monoclinic CuCdGaS3 (space group Cm), -1.5% biaxial strain in the (001) plane by SCAN => theoretical electronic band gap 0.54 eV
monoclinic Nb8Ni3Ru (space group C2/m), -3% biaxial strain in the (001) plane, other dimensions held by DFT-PBEsol => average DOS within approximately ±0.4 eV of the Fermi level 0.921 states/eV per atom, energy difference ΔE with respect to the unstrained lattice 40.35 meV per atom, average in-plane stress (tensile positive) -14.94 GPa
tetragonal Pd3Sn (space group I4/mmm) by DFT-PBEsol => average DOS within approximately ±0.2 eV of the Fermi level 0.342 states/eV per atom, ⟨vF⟩ 7.980 10⁵ m/s, direction-averaged Drude plasma frequency 6.250 eV, in-plane Drude plasma frequency 5.498 eV, c-axis unscreened plasma energy 7.533 eV, ⟨ρλ⟩ (orientational average) 10.75 10⁻¹⁶ Ω m²
rhombohedral Ti2AlC (space group R-3m), -1.5% biaxial strain in the (11-20) plane by DFT (LDA) => average DOS within approximately ±0.2 eV of the Fermi level 0.361 states/eV per atom, ⟨vF⟩ 3.956 10⁵ m/s, energy difference ΔE with respect to the unstrained lattice 6.670 meV per atom, average in-plane stress (tensile positive) -5.478 GPa
CaF2-type PtAl2, -3.6% uniaxial strain along [001] by DFT-r2SCAN => density 8.110 g/cm^3, mean nearest-neighbor separation 2.550 Å, shortest Pt nearest-neighbour distance 2.550 Å, largest Pt–ligand distance in the first coordination shell 2.550 Å, mean strain normal to the load axis 1.384 %; vs observed: unstrained PtAl2 (Fm-3m): density = 7.963 g/cm³ (X-ray)
Ce2O2Te (space group P-3m1) by DFT-PBEsol => B0 93 GPa
orthorhombic MgTi2O5 (space group Pmmn) by BEEF-vdW => formation enthalpy -2.93 eV per atom; vs observed: MgTi2O5 (Cmcm): formation enthalpy = -2509.3 kJ/mol (298 K, solution calorimetry)
monoclinic Ba3SiSe2S2O (space group Cm) by AK13 (remark: doubtful) => hole effective mass mh* harmonically averaged over directions 1.312 m0
vacancy-ordered layered perovskite Cs3Bi2Br9, +3% biaxial strain in the (0001) plane by GW (G₀W₀@r²SCAN) => theoretical electronic band gap 4.22 eV; vs observed: Cs3Bi2Br9 (P-3m1): optical gap = 2.84 eV (at the exciton peak, at room temperature, by spectroscopic ellipsometry, on a single crystal)
4H-ZnS (space group P63mc), +4.5% shear strain between [1-100] and [11-20] by DFT-PBEsol => frequency of the lowest Γ-point optical mode (negative values denote imaginary frequencies) 54.00 1/cm, mean electronic dielectric constant ε∞ 6.078, orientationally averaged refractive index in the long-wavelength limit 2.465; vs observed: unstrained ZnS (phase not stated): electronic permittivity = 5; unstrained ZnS (β, F-43m): refractive index = 2.4
tetragonal LiNaO (space group P4/nmm) by SevenNet-l3i5+D3(BJ) (machine-learned potential) => volume per atom 11.8 Å^3/atom
cubic MgCaScIn (space group F-43m) by AM05 => formation enthalpy -0.26 eV per atom